## HgZn₂Se₃ (space group Cc, monoclinic), As substituting for Se (site 2 of 3), sublattice concentration 1/18
r2SCAN+SOC results
remark: doubtful: it includes the strain energy of another functional's geometry
substitutional energy: 1.81 eV

## TiI₂O₇ (space group Cmc2₁, orthorhombic), neutral I self-interstitial, 40-atom supercell
TASK results
remark: doubtful: the cell's symmetry or starting geometry may have kept it from a lower structure
theoretical E_gap (HOMO-LUMO): 0.000 eV

## Ag₂SnGeSi₂P₆ (space group P1, triclinic)
PET-OMAD-S (machine-learned potential) results
B_0: 81 GPa

## Mg₂ZnSi, slab model of the (010) surface, ~8 Å thick, indexed on the ordered crystal's axes, outermost Mg replaced by Cd
DFT (PBEsol) results
average nearest-neighbor distance ⟨d_NN⟩: 2.541 Å
height difference Δz between the highest and lowest atoms: 6.352 Å
separation between a replacement atom and the closest atom in the rest of the thin film: 2.546 Å

## Hf₃ZrS₇Te (space group Pm, monoclinic), neutral S self-interstitial, 24-atom cell, chemical potentials of the pure elements
r2SCAN+D3(BJ) results
formation energy: 0.83 eV

## BaCoO₂(101̄0) surface (space group P3₁21, trigonal), film 6.6 angstroms in thickness
DFT (PBEsol) results
mean density of states in a window of roughly ±0.2 eV centred on E_F: 0.498 states/eV per atom
electron spin polarization in an energy window around E_F: -92.44 %
max. atomic spin moment m_s: 2.222 μB

## RbLaSe₂ (space group R3̄m, rhombohedral), Br substituting for Se, dopant: Br, 12.5%
hybrid DFT (HSE06) results
theoretical largest gap near E_F: 2.819 eV
theoretical E_gap (HOMO-LUMO): 0.000 eV

## indium gallium zinc oxide (InGaZnO₄) (space group R3m, rhombohedral), Br substituting for O (next to 3 Ga), sublattice concentration 1/28
hybrid DFT (HSE06) results
theoretical largest gap near E_F: 2.513 eV
theoretical E_gap (HOMO-LUMO): 0.000 eV
experiment: undoped InGaZnO4 (R-3m): band gap = 3.27 eV (powder, optical gap)

## manganese disulphide (MnS₂) (space group P3̄m1, trigonal)
HSE03 results
theoretical band-gap energy: 0.00 eV
experiment: MnS2 (Pa-3): band gap = 2.0 eV (approximate value quoted from Zhou et al.)

## Fe₃Ni₄Pd (space group Cmmm, orthorhombic)
PET-OMat-S (machine-learned potential) results
polycrystalline transverse sound velocity: 2.965 km/s
Debye temperature from elastic constants: 432.9 K

## Sn4SbP2 (space group R-3m), Bi substituting for Sn (6-fold site), 1 in 16
PET-MAD-S 1.6 (machine-learned potential) results
substitutional energy: 0.10 eV

## rhombohedral LaCuO₃, Mo substituting for Cu, sublattice concentration 1/8
r2SCAN+SOC results
mean density of states in a window of roughly ±0.4 eV centred on E_F: 0.243 states/eV per atom